Calculated properties

Within r2SCAN with spin–orbit coupling, p-type conduction in Ag$_{2}$SiS$_{3}$ (Cmc2$_{1}$) is found to have a peak τ-scaled power factor σS²/τ at room temperature of 7.4 ×10¹⁰ W/(m K² s), a peak τ-scaled power factor σS²/τ at 600 K of 18 ×10¹⁰ W/(m K² s) and a peak τ-scaled power factor σS²/τ at 900 K of 29 ×10¹⁰ W/(m K² s).
P-type conduction in Ag$_{2}$SeO$_{4}$ (Fddd) was studied in HSE06 with spin–orbit coupling, where its thermoelectric power (TEP) at 900 K with doping of 1e+18 per cubic centimetre equals 847 μV K⁻¹, its thermoelectric power (TEP) at 900 K with doping of 1e+19 per cubic centimetre equals 648 μV K⁻¹, its thermoelectric power (TEP) at 900 K with doping of 1e+20 per cubic centimetre equals 450 μV K⁻¹ and its thermoelectric power (TEP) at 900 K with doping of 1e+21 per cubic centimetre equals 251 μV K⁻¹.
Na$_{2}$U$_{2}$SiO$_{8}$F$_{2}$ (I4$_{1}$/amd) was studied in r2SCAN meta-GGA, where its hole Fröhlich coupling constant equals 5.66 and its effective longitudinal optical phonon frequency equals 53 meV.
Within r2SCAN meta-GGA, LaCuTeS (P21/c) is found to have a maximum polar-mode LO frequency ω$_{LO}$ of 291 cm-1.
Within r2SCAN meta-GGA, layered perovskite Ca$_{3}$Ti$_{2}$O$_{7}$ is found to have a 1D u$_{rms}$(Ca) at 298 K of 0.087 Å, a 1D u$_{rms}$(Ti) at 298 K of 0.067 Å and a 1D u$_{rms}$(O) at 298 K of 0.084 Å.
Within r2SCAN+U, Na$_{2}$Ni(SeO$_{4}$)$_{2}$·2H$_{2}$O (P$\bar{1}$) is found to have a constant-volume specific heat (Cv, 298 K) of 0.715 J g⁻¹ K⁻¹.
Within r2SCAN+U, MgCoP4O12 (C2/c) (remark: without LO-TO splitting) is found to have a highest-frequency Γ mode without LO–TO splitting of 1338 cm-1.
Within r2SCAN meta-GGA, Na2LiBe2F7 (P-421m) is found to have an atomic volume of 11 A^3/atom. As measured, Na2LiBe2F7 (P-421m) has a volume of 11.63 Å³/atom (diffraction).
Conduction electrons in La$_{2}$CuS$_{4}$ (P2$_{1}$/c) was studied in HSE06 with spin–orbit coupling, where its thermoelectric power (TEP) at 900 K with doping of 1e+18 per cubic centimetre equals -755 μV K⁻¹, its thermoelectric power (TEP) at 900 K with doping of 1e+19 per cubic centimetre equals -556 μV K⁻¹, its thermoelectric power (TEP) at 900 K with doping of 1e+20 per cubic centimetre equals -358 μV K⁻¹ and its thermoelectric power (TEP) at 900 K with doping of 1e+21 per cubic centimetre equals -157 μV K⁻¹.
Y$_{3}$VO$_{6}$ (Cmc2$_{1}$) was studied in r2SCAN+U (remark: without LO-TO splitting), where its highest-frequency Γ mode without LO–TO splitting equals 642 cm-1.
Within r2SCAN+rVV10 and r2SCAN, 3R-ZrCl$_{2}$ is found to have a peak center of the strongest Raman line of 258 cm-1, an area % of the strongest Raman peak of 61, a scattering efficiency of the strongest Raman-active phonon of 3300 ×10⁻⁹ per cm per sr, a total Raman scattering efficiency of 5400 ×10⁻⁹ per cm per sr and an average high-frequency dielectric constant ε$_{∞}$ of 8.85.
Within r2SCAN+U, Ni$_{2}$Mo$_{3}$O$_{8}$ (P6$_{3}$mc) is found to have a vibrational Helmholtz energy A$_{vib}$ at 50 K of 74 meV/atom, a vibrational Helmholtz energy A$_{vib}$ at 100 K of 73 meV/atom, a vibrational Helmholtz energy A$_{vib}$ at 200 K of 66 meV/atom, a vibrational Helmholtz energy A$_{vib}$ at 298 K of 53 meV/atom, a vibrational Helmholtz energy A$_{vib}$ at 600 K of -23 meV/atom and a vibrational Helmholtz energy A$_{vib}$ at 1000 K of -177 meV/atom.
C$_{14}$H$_{14}$CoN$_{8}$O$_{2}$ (P2$_{1}$/c) was studied in r2SCAN+rVV10 (remark: without LO-TO splitting), where its highest-frequency Γ mode without LO–TO splitting equals 3220 cm-1.
Within r2SCAN+rVV10, MnS$_{2}$ (P$\bar{3}$m1) (at 600 K) is found to have a κ$_{L}$ of 17 W m⁻¹ K⁻¹, a κ$_{L}$ (isotopically pure) of 17 W m⁻¹ K⁻¹, a κ$_{L}$ at 100 nm grain size of 12 W m⁻¹ K⁻¹, a lattice contribution to the thermal diffusivity of 7.7 mm²/s, a constant-volume heat capacity of 2.20 MJ/(m³ K) and an anharmonic linewidth/frequency (heat-capacity-weighted, %) of 0.96.
Mo3Te4 (R-3) was studied in r2SCAN meta-GGA, where its pressure coefficient of the highest-frequency mode equals 2.1 cm-1/GPa, its Grüneisen parameter γ$_{i}$ of the highest-wavenumber mode equals 0.29, its minimum mode Grüneisen parameter for frequencies at or above 50 cm-1 equals -0.06 and its modulus of volume elasticity equals 36 GPa.
Within r2SCAN meta-GGA, SrZnAsF (P4/nmm) is found to have a pressure coefficient of the highest-frequency mode of 6.3 cm-1/GPa, a Grüneisen parameter γ$_{i}$ of the highest-wavenumber mode of 1.26, a minimum mode Grüneisen parameter for frequencies at or above 50 cm-1 of 0.8 and a modulus of volume elasticity of 59 GPa.
Within r2SCAN meta-GGA, ordered ZnSe$_{0.5}$S$_{0.5}$ (P3m1) (at 300 K) is found to have an upper cut-off frequency enclosing 50% of the integrated spectral thermal conductivity κ(ω) of 43 cm-1 and an upper cut-off frequency enclosing 90% of the integrated spectral thermal conductivity κ(ω) of 88 cm-1.
Within r2SCAN meta-GGA, Gd2ZnTiO6 (P21/c) is found to have a mean phonon frequency ⟨ω⟩ for Gd atoms of 127 cm-1, a mean phonon frequency ⟨ω⟩ for Zn atoms of 176 cm-1, a mean phonon frequency ⟨ω⟩ for Ti atoms of 318 cm-1 and a mean phonon frequency ⟨ω⟩ for O atoms of 406 cm-1.
Rb$_{3}$CuO$_{2}$ (P2$_{1}$/c) was studied in r2SCAN meta-GGA, where its high-frequency dielectric constant equals 3.20, its ionic dielectric constant equals 4.87, its refr. index equals 1.79, its linear birefringence equals 0.020, its reflectance in the transparent region below the gap equals 0.080 and its high-frequency polarizability α$_{∞}$ equals 14.3 Å³ per formula unit.
YFe$_{2}$Ge$_{2}$ (I4/mmm) was studied in r2SCAN meta-GGA, where its 1D u$_{rms}$(Y) at 298 K equals 0.076 Å, its 1D u$_{rms}$(Fe) at 298 K equals 0.081 Å and its 1D u$_{rms}$(Ge) at 298 K equals 0.077 Å.
Ag$_{2}$InBS$_{4}$ (I$\bar{4}$) was studied in r2SCAN with spin–orbit coupling, where its relaxation-time-normalized electrical conductivity of the undoped crystal at 900 K equals 0.0011 ×10¹⁸ per Ω m s.
P-type conduction in MgBeSi$_{2}$As$_{4}$ (I$\bar{4}$) was studied in HSE06 with spin–orbit coupling, where its thermoelectric power (TEP) at room temperature with doping of 1e+18 per cubic centimetre equals 487 μV K⁻¹, its thermoelectric power (TEP) at room temperature with doping of 1e+19 per cubic centimetre equals 293 μV K⁻¹, its thermoelectric power (TEP) at room temperature with doping of 1e+20 per cubic centimetre equals 131 μV K⁻¹ and its thermoelectric power (TEP) at room temperature with doping of 1e+21 per cubic centimetre equals 50 μV K⁻¹.
Within r2SCAN meta-GGA, ErAuPb (F$\bar{4}$3m) (remark: without LO-TO splitting) is found to have a highest-frequency Γ mode without LO–TO splitting of 123 cm-1.
Electrons in iridarsenite (IrAs2) (P21/c) was studied in r2SCAN with spin–orbit coupling (remark: The undoped crystal's own electrons and holes change the coefficient by 10 μV/K or more up to 10¹⁹ per cm³ at 900 K, and the second set's often at heavier doping and lower temperature too. Those values hang on the gap, and on giving electrons and holes the same relaxation time. r2SCAN usually makes a gap too narrow. HSE06 gives these bands a gap of 1.28 eV), where its thermoelectric power (TEP) at room temperature with doping of 1e+18 per cubic centimetre equals -520 μV K⁻¹, its thermoelectric power (TEP) at room temperature with doping of 1e+19 per cubic centimetre equals -324 μV K⁻¹, its thermoelectric power (TEP) at room temperature with doping of 1e+20 per cubic centimetre equals -149 μV K⁻¹ and its thermoelectric power (TEP) at room temperature with doping of 1e+21 per cubic centimetre equals -84 μV K⁻¹.